Simulation summary

- Lu2C3N6 (R32), S on the N site, substituted fraction x = 1/24: PBEsol energy of substitution 2.5 eV
- Sc6Zn5Sn intermetallic, (010)-cut slab, ~7 Å slab cut parallel to {110} of the cubic parent structure, with Zr occupying the outermost Sc sites: HSE06 work function 3.9 eV
- K4Si2As3P (Cm): PBEsol K_0 24 GPa
- Zr2Hf2S7Se (P3m1), Br on the S site (site 1 of 7), substituted fraction x = 1/28: HSE06+D3(BJ) energy of substitution 0.3 eV
- Nb14WMn intermetallic (P4/mmm), neutral Mn antisite on the Nb site (site 4 of 5), 32-atom supercell: TASK electronic density of states near the Fermi level (within about 0.4 eV) 1.062 states/eV per atom
- Ba2CuO3 (barium copper oxide) (Immm), Mo on the Cu site, substituted fraction x = 1/5: PET-OMAD-S (machine-learned potential) energy of substitution -1.7 eV
- Mg4YAg intermetallic (Pmma), (001) facet, 7.6 Å thick: r²SCAN electronic density of states near the Fermi level (within about 0.2 eV) 0.835 states/eV per atom
- KAuCl2 (potassium gold chloride) (C2/m), (100) facet, 16.3 Å thick: LDA ionization potential 6.6 eV
- Sr2Rh4AgSn3 intermetallic (P-4m2), neutral vacant Sn site (4-fold site), 30-atom supercell: rev-vdW-DF2 electronic density of states near the Fermi level (within about 0.4 eV) 0.517 states/eV per atom
- La3GaO (lanthanum gallium oxide) (C2/m), neutral vacant La site (15-fold site), 30-atom supercell: r2SCAN+D3(BJ)-ATM electronic density of states near the Fermi level (within about 0.4 eV) 0.838 states/eV per atom
- Fe2Co2Al7 intermetallic (C2/m), (010) facet, 11.1 Å thick: HSE03 work function 4.0 eV
- ScMnGe (scandium manganese germanide) (P31m), neutral interstitial C, relative to the pure elements, supercell of 27 atoms: PBEsol ΔE_f 0.1 eV
- MnPd4Cu3 intermetallic (P4/mmm), Ag on the Cu site (site 2 of 3), substituted fraction x = 1/12: N12 (remark: not the ground state) electronic density of states near the Fermi level (within about 0.4 eV) 0.392 states/eV per atom, spin polarisation in the vicinity of the Fermi level 2.75 %, total spin moment m_s of the cell 18.29 μB, maximum local spin moment 3.833 μB
- CrTi2ZrN4 (P4/mmm), neutral Ti-on-Zr antisite, 32-atom cell, from the pure elements: r2SCAN+rVV10 ΔE_f -0.5 eV
- TiZr5Hf2C4N4 (C2/m): HISS electronic density of states near the Fermi level (within about 0.4 eV) 0.234 states/eV per atom
- Y2ZnGa3 (P3m1), (11-20) surface, 8.7 Å film: PBEsol surface formation energy 1.4 J/m^2
- ScTi2Zn6 intermetallic (P6/mmm), (10-10) facet, 12.7 Å thick: r²SCAN surface formation energy 1.7 J/m^2
- CsSrBi intermetallic (P4/nmm), (100) facet, 11.4 Å thick: PBEsol E_vac − E_CBM 2.3 eV
- Ge3Si2(001) surface (I41/amd), 20.9 Å thick hydrogen-passivated film: LDA ionization potential 4.6 eV
- ZrPo (P63/mmc): PBEsol mean atomic volume 25 Å^3/atom [lab value: volume 24.30 Å³/atom (diffraction)]
- Ru3IrNiAl5 intermetallic (P4mm), Au on the Ni site, substituted fraction x = 1/4: PBEsol electronic density of states near the Fermi level (within about 0.4 eV) 0.470 states/eV per atom
- L12 Ni3Sn (Pm-3m), Na substituting for Ni, 1 in 24: PET-OMat-S (machine-learned potential) energy of substitution 1.7 eV
- Sn2Pb2S3Te(100) surface (P-1), 6.9 Å thick: PET-OMAD-S (machine-learned potential) (remark: doubtful: the cells may differ in a second way, such as a distortion that only some of them made, so their differences needn't come from the stated change) surface formation energy 0.6 J/m^2
- TiPt4Au4 intermetallic (Cm): OFR2 calculated bandgap 0.0 eV